r²SCAN predicts that a 2D slab of tin dioxide (SnO₂) in P3̄m1, No. 164 (3 layers thick) has a calculated min. direct gap of 3.071 eV. When bulk SnO2 (P42/mnm) is measured, the band gap is 3.6 eV (300 K, optical).